Crystal  Space group  System  Functional  Remark  Volume [Å³ per atom]  observed
calcium hydride fluoride (CaHF)  No. 216  -  PET-OMat-S (machine-learned potential)  -  13.8  -
ordered PbTe0.2Se0.8  No. 12  at 3 GPa  r2SCAN  -  28.9  -
C14H12F12I2N2  P-1  at 2 GPa  rVV10  -  10.4  C14H12F12I2N2 (P-1) at ambient pressure: volume 12.08 Å³/atom (90 K, diffraction)
TaScSr2O6  No. 123  -  PBEsol  -  13.2  -
Cu3AlPt2TaTi  No. 25  -2% biaxial strain in the (001) plane  MACE-MPA-0 (machine-learned potential)  -  14.4  -
HfZr2Ru4Ge2Si2  Immm  -  PET-OMat-S (machine-learned potential)  -  16.2  -
AlGa4N2As3  No. 160  at 10 GPa  PET-OMat-S (machine-learned potential)  -  16.6  -
Fe2CaSi2  No. 139  -3% uniaxial strain along [001]  PBEsol  -  14.8  -
K4HClBr2  No. 10  -  PBEsol  -  31.2  -
GaMo3C2  No. 194  -  PBEsol  -  12.1  -
V2TaZrGeSi  No. 6  -  r2SCAN  -  15.7  -
Ta2CN  No. 164  -  LDA  -  10.5  -
La2N3  No. 164  -  PET-OMat-S (machine-learned potential)  -  17.5  -
CdMn3Se2Te2  R3m  -  HSE06  not the ground state  30.2  -
Sn2InAu8  No. 12  -  PBEsol  -  18.6  -
SnSi5N8  Pm  -  GFN1-xTB (tight binding)  -  11.6  -
Al4TlRh5  No. 123  -  HSE06  -  14.0  -
InNi4Ce2Si3  No. 115  -  r2SCAN  -  16.2  -
ordered Hf0.5Zr0.5In0.5Al0.5  No. 99  -  r2SCAN  -  20.3  -
hexagonal gallium(II) sulfide  -  -  HSE06+D3  -  22.0  volume 21.57 Å³/atom (diffraction)
hafnium germanate (HfGeO4)  No. 65  -1.2% biaxial strain in the (100) plane  WC  -  10.9  unstrained HfGeO4 (I41/a): volume 10.34 Å³/atom (diffraction)
HfTaGe  P4/nmm  -  r2SCAN  -  18.2  -
Rh5Hf  No. 65  -0.5% biaxial strain in the (001) plane  PBEsol  -  14.3  -
BiSnIn2Au  No. 156  -  SCAN+rVV10  -  26.5  -